GGA-PBEsol predicts that rock-salt magnesium sulphide has an arithmetic mean of the Voigt and Reuss shear moduli of 55.23 GPa, a VRH-averaged elastic modulus E of 134.4 GPa, a C11 of 154.5 GPa, a C12 of 41.57 GPa and a C44 of 54.41 GPa. r²SCAN gives TiHfCN (space group P4/mmm, tetragonal) a bulk modulus B of 269 GPa. PET-OMAD-S (machine-learned potential) gives B2 InPd (remark: without LO-TO splitting) a top zone-centre optical mode of 146 1/cm. revPBE gives WNi (space group Pm-3m) (on the lattice of WMo) a net magnetization of 0.00 μB/atom. PET-OMAD-S (machine-learned potential) predicts that Ge₃Si₅ (space group P-4m2, tetragonal) has an arithmetic mean of the Voigt and Reuss shear moduli of 47.40 GPa, a VRH-averaged elastic modulus E of 118.7 GPa, a C11 of 150.2 GPa, a C12 of 32.15 GPa, a C13 of 56.94 GPa and a C33 of 124.7 GPa. GGA-PBEsol predicts that Mg2Si (space group Fm-3m) has a length of lattice vector a of 6.325 angstrom, a mass density of 2.013 g cm⁻³ and an average nearest-neighbour interatomic distance of 2.739 angstrom. In experiments on Mg2Si (Fm-3m), a = 6.353 Å (295 K, powder X-ray diffraction) and the density is 1.99 g/cm³ (antifluorite). RPBE predicts that cubic cadmium(II) telluride ((001) biaxial strain, ε = -2%) has a theoretical smallest valence-to-conduction band gap at the same k-point of 0.879 eV. When unstrained CdTe (zincblende, F-43m) is measured, the band gap is 1.43 eV (298 K). GGA-PBEsol gives ZnMgSe₂ (space group R-3m, rhombohedral) ([11-20], [0001] shear strain component = +2.25%) a frequency of the lowest Γ-point optical mode (negative values denote imaginary frequencies) of 55.21 1/cm. r2SCAN+D3(BJ) predicts that Al₅PtTa₂ (space group P4/mmm, tetragonal) has a mean atomic volume of 15.6 Å3/atom. GGA-PBEsol gives K₄IF₃ (space group Pm-3m, cubic) an effective mass of electrons of 0.50 m0. SevenNet-0 (machine-learned potential) predicts that potarite (HgPd) (space group P4/mmm, tetragonal) has an arithmetic mean of the Voigt and Reuss shear moduli of 19.15 GPa, a VRH-averaged elastic modulus E of 54.31 GPa, a C11 of 127.2 GPa, a C12 of 95.08 GPa, a C13 of 105.0 GPa and a C33 of 131.9 GPa. TPSS gives BN (space group F-43m) (-1.2% uniaxial strain along [110]) an effective mass of electrons of 0.37 m0. r²SCAN gives KAs₄O₆Br (space group P6/mmm, hexagonal) a mass density of 3.941 g cm⁻³, an average nearest-neighbour interatomic distance of 2.065 angstrom, a length of lattice vector a of 5.272 angstrom, a c-axis length of 9.009 angstrom and an average Br-site bond length (24 nearest neighbors) of 3.729 angstrom. Measurements on KAs4O6Br (P6/mmm) find a = 5.26, c = 8.97 Å (diffraction). AM05 predicts that B2 IrAl (space group Pm-3m) (at 8 GPa) (remark: doubtful) has a density of electronic states g(E) within roughly 0.2 eV on either side of the Fermi level of 0.210 states/eV per atom. HSE06@PBE gives Ga3P2Sb (space group I-4m2) a theoretical band gap of 1.18 eV. As measured, Ga3P2Sb (alloy, F-43m) has a band gap of 1.65 eV (film). PET-OMat-S (machine-learned potential) gives TaSiC₂ (space group P-6m2, hexagonal) a bulk modulus B of 190 GPa. rVV10 predicts that B2NP (space group I-42d) (+1.5% biaxial strain in the (110) plane, other dimensions held) has an effective mass of electrons of 0.36 m0. PET-OMAD-S (machine-learned potential) gives WC-type zirconium monotelluride (-1.2% uniaxial deformation along [0001]) a total energy per atom referenced to zero strain of 1.483 meV atom⁻¹ and a uniaxial tensile stress (negative in compression) of -1.704 GPa. PET-OMAD-S (machine-learned potential) predicts that AgLaSb₂ (space group P4/nmm, tetragonal) (2 GPa) has an arithmetic mean of the Voigt and Reuss shear moduli of 31.81 GPa, a VRH-averaged elastic modulus E of 83.14 GPa, a C11 of 117.3 GPa, a C12 of 63.05 GPa, a C13 of 49.09 GPa and a C33 of 95.84 GPa. HSE06@PBE predicts that rhombohedral germanium monotelluride ((0001) biaxial strain, ε = -0.8%) has a theoretical band gap of 0.69 eV. Experiment gives unstrained GeTe (R3m) an optical gap of 0.8 eV (crystalline, approximate absorption edge, probably Burstein-shifted above the true gap). GGA-PBEsol gives YTlSe2 (space group R-3m) (remark: without LO-TO splitting) a top zone-centre optical mode of 197 1/cm. GGA-PBEsol predicts that ZrSiO4 (space group I41/amd) has a bulk modulus B of 221 GPa. As measured, ZrSiO4 (I41/amd) has a bulk modulus of 229.3 GPa (single crystal, 295 K, Voigt-Reuss-Hill average of measured adiabatic elastic constants). r²SCAN predicts that RuIrGeV (space group P4mm, tetragonal) has a density of electronic states g(E) within roughly 0.2 eV on either side of the Fermi level of 0.767 states/eV per atom, an average Fermi velocity of 3.956 10⁵ m/s, a direction-averaged ωp of 5.886 eV, a ħω_p,ab of 5.892 eV, a free-carrier plasma energy in the c direction of 5.872 eV and a directionally averaged resistivity–mean free path product of 7.734 10⁻¹⁶ Ω m². LDA predicts that BeH₂ (beryllium dihydride) (space group P4₂/mnm, tetragonal) has a bulk modulus B of 90 GPa. GGA-PBE gives CaMoO₄ (calcium molybdenum oxide) (space group I4₁/amd, tetragonal) a theoretical band gap of 3.75 eV. When CaMoO4 (I41/a) is measured, the band gap is 4.76 eV (single crystal, optical absorption edge). PBE+SOC predicts that MoHf₃N₄ (space group P-6m2, hexagonal) has a density of electronic states g(E) within roughly 0.2 eV on either side of the Fermi level of 0.522 states/eV per atom. LDA predicts that rock-salt scandium monoarsenide (15 GPa) has a bulk modulus B of 156 GPa. GGA-PBEsol gives GaYScN₃ (space group P3m1, trigonal) a static dielectric constant κ of 50.6. GGA-PBE gives Ta2WCN2 (space group P3m1) a mean atomic volume of 10.8 Å3/atom. GGA-PBEsol predicts that zinc-blende ZnSe (space group F-43m, cubic) has a length of lattice vector a of 5.638 angstrom, a mass density of 5.350 g cm⁻³, an average nearest-neighbour interatomic distance of 2.441 angstrom and a minimum nearest-neighbour distance for Zn of 2.441 angstrom. Measurements on it find a = 5.667 Å (cubic) and a density of 5.27 g/cm³ (Irtran 4). SevenNet-l3i5 (machine-learned potential) gives TiMo3 (space group P2/m) (remark: without LO-TO splitting) a top zone-centre optical mode of 219 1/cm. GGA-PBE predicts that wurtzite InSb (space group P63mc) (started as Cmc21) has a mean atomic volume of 36.1 Å3/atom. As measured, InSb (F-43m) has a volume of 33.85 Å³/atom (diffraction).